Calculated properties

Compound & Symmetry & System & Method & Remark & Result & measured \\
\hline
Mo$_2$Pt$_4$NiSi$_5$ & Pm & uniaxially strained by +2% along [001] & r²SCAN & - & lattice parameter a 5.477 angstrom; lattice parameter b 3.380 angstrom; cell length c 9.565 angstrom; density 10.99 g/cm³; avg. NN distance r$_{NN}$ 2.423 angstrom; minimum first-shell distance around Mo 2.474 angstrom & - \\
MgGeO$_2$ & Cmc2$_1$ & - & GGA-PBE & - & volume 12.4 Å³ per atom & - \\
cobalt disilicide & I4/mmm & - & GGA-PBEsol & - & formation enthalpy -0.21 eV atom⁻¹ & CoSi2 (CaF2 type, Fm-3m): formation enthalpy = -23.6 kcal/mol (298 K) \\
GeSiO4 & P21212 & -1.2% biaxial strain in the (100) plane & GGA-PBEsol & - & static k value 12.2 & - \\
NaLaSn$_2$O$_6$ & I$\bar{4}$2m & - & WC & - & effective mass of electrons 0.28 m_e & - \\
Ba2CaZr3O9 & P-3m1 & - & GGA-PBEsol & - & volume 14.3 Å³ per atom & - \\
EuZnSn & Immm & - & LDA (VWN) & - & net spin moment 2.34 μB per atom & - \\
W$_2$MoO$_9$ & Cmmm & - & LDA+U & doubtful & effective mass of electrons 0.22 m_e & - \\
Ba$_2$SnTiO$_6$ & P4/mmm & - & HSE & - & calculated energy gap 3.22 eV & - \\
Pb$_2$SnTiO$_6$ & P4mm & - & GGA-PBE & - & effective mass of electrons 0.53 m_e & - \\
hafnium(III) nitride & P6$_3$/mmc & - & LAK & doubtful & Fermi velocity averaged over the Fermi surface 5.227 10⁵ m/s & - \\
monoclinic gallium sesquioxide & - & - & PET-MAD-S 1.6 (machine-learned potential) & - & volume 10.5 Å³ per atom & volume = 10.44 Å³/atom (273 K, diffraction) \\
K$_2$BaSi$_4$ & Ima2 & - & GGA-PBE & - & distance from silicon to the furthest atom in its first coordination sphere 2.466 angstrom & - \\
LiGaGe & P6$_3$mc & (0001)-plane biaxial strain: +2% & rSCAN & - & volume 17.8 Å³ per atom & unstrained LiGaGe (P63mc): volume = 17.07 Å³/atom (diffraction) \\
In$_2$GaAlO$_6$ & Cm & - & WC & - & calculated energy gap 1.42 eV & - \\
GaAlNP & P3m1 & - & LDA & - & elastic tensor component C$_{44}$ 52.09 GPa & - \\
Hf$_2$TiSe$_6$ & R$\bar{3}$ & uniaxially strained by +2.4% along [11$\bar{2}$0] & PBE+D3(BJ) & - & energy difference ΔE with respect to the unstrained lattice 3.993 meV/atom; longitudinal stress in uniaxial tension (+) or compression (−) 2.462 GPa & - \\
InGaAlN$_3$ & P3m1 & (0001)-plane biaxial strain: +2.25% & PET-OMat-S (machine-learned potential) & - & energy difference ΔE with respect to the unstrained lattice 12.30 meV/atom; half-trace of the in-plane stress tensor (compression negative) 6.583 GPa & - \\
cubic perovskite BaMoO3 & Pm-3m & at 20 GPa & WC & - & DOS within ~0.2 eV of E$_F$ 0.337 states/eV per atom & - \\
orthorhombic GeHgLi2O4 & No. 20 & +3% uniaxial strain along [010] & SevenNet-0+D3(BJ) (machine-learned potential) & - & volume 12.9 Å³ per atom & - \\
GeBiSbSe$_4$ & I$\bar{4}$m2 & - & LDA & - & volume 25.8 Å³ per atom & - \\
Al$_2$Sc$_3$N$_5$ & C2/m & - & MACE-MPA-0 (machine-learned potential) & without LO-TO splitting & maximum zone-center phonon frequency (no LO-TO splitting) 597 cm⁻¹ & - \\
Al3As2Sb & P3m1 & +1.5% biaxial strain in the (10-10) plane & r²SCAN & - & volume 25.5 Å³ per atom & - \\
chalcopyrite silver selenogallate & - & - & CHGNet 0.3.0 (machine-learned potential) & - & lowest zone-center optical phonon frequency (negative if imaginary) -27.40 cm⁻¹ & - \\